First-principles data

H4SnN2F2 (space group C2/m) was studied in r²SCAN+D3(BJ), where its unit cell dimension a equals 10.64 Å, its unit-cell edge length b equals 3.263 Å, its c-axis lattice parameter equals 4.972 Å, its volumetric mass density equals 3.806 g cm⁻³, its mean nearest-neighbour (NN) spacing equals 1.310 Å and its β angle of the conventional unit cell equals 107.5 °. Experiment gives it a = 10.702, c = 5.05 Å (powder diffraction, on the paper's own axes). Within DFT (PBEsol), wurtzite ZnO (space group P63mc) is found to have a unit cell dimension a of 3.230 Å, a c-axis lattice parameter of 5.214 Å, a volumetric mass density of 5.737 g cm⁻³, a mean nearest-neighbour (NN) spacing of 1.969 Å, a d_min(O–first shell) of 1.969 Å and a longest O bond length in the first coordination shell of 1.976 Å. Experiment gives it a = 3.25, c = 5.213 Å (wurtzite, 298 K) and a density of 5.61 g/cm³ (theoretical density). LaLuGa2O6 (space group I-42m, tetragonal) was studied in DFT (r2SCAN), where its unit cell dimension a equals 5.386 Å, its c-axis lattice parameter equals 7.726 Å, its volumetric mass density equals 8.141 g cm⁻³ and its mean nearest-neighbour (NN) spacing equals 2.040 Å. Dy2Hf2O7 (space group Fd-3m, cubic) was studied in DFT (PBEsol), where its unit cell dimension a equals 10.40 Å, its volumetric mass density equals 9.370 g cm⁻³, its mean nearest-neighbour (NN) spacing equals 2.109 Å, its d_min(O–first shell) equals 2.055 Å and its longest O bond length in the first coordination shell equals 2.252 Å. Cd2SnMgO4 (space group P4mm, tetragonal) was studied in DFT (PBE), where its unit cell dimension a equals 4.010 Å, its c-axis lattice parameter equals 7.623 Å, its volumetric mass density equals 5.850 g cm⁻³, its mean nearest-neighbour (NN) spacing equals 2.153 Å, its d_min(Cd–first shell) equals 2.261 Å and its longest Cd bond length in the first coordination shell equals 2.288 Å. Within DFT (PBEsol), Cs4HfSnCl12 (space group R-3m, rhombohedral) (biaxially strained by -3% in the (10-10) plane) is found to have a unit cell dimension a of 7.390 Å, a c-axis lattice parameter of 34.72 Å, a volumetric mass density of 3.914 g cm⁻³, a mean nearest-neighbour (NN) spacing of 2.688 Å, a d_min(Sn–first shell) of 2.443 Å and a longest Sn bond length in the first coordination shell of 2.456 Å. Within DFT (PBE), Pd5In3 (space group Pbam, orthorhombic) is found to have a unit cell dimension a of 5.749 Å, a unit-cell edge length b of 11.32 Å, a c-axis lattice parameter of 4.244 Å, a volumetric mass density of 10.53 g cm⁻³ and a mean nearest-neighbour (NN) spacing of 2.769 Å. Experiment gives it a = 5.6, b = 11.02, c = 4.239 Å (diffraction, on the paper's own axes). Within DFT (PBEsol), MgPbO2 (space group P4/nmm, tetragonal) (+0.8% axial strain in the [001] direction) is found to have a unit cell dimension a of 3.977 Å, a c-axis lattice parameter of 9.176 Å, a volumetric mass density of 6.028 g cm⁻³, a mean nearest-neighbour (NN) spacing of 2.155 Å, a d_min(Mg–first shell) of 1.990 Å and a longest Mg bond length in the first coordination shell of 1.990 Å.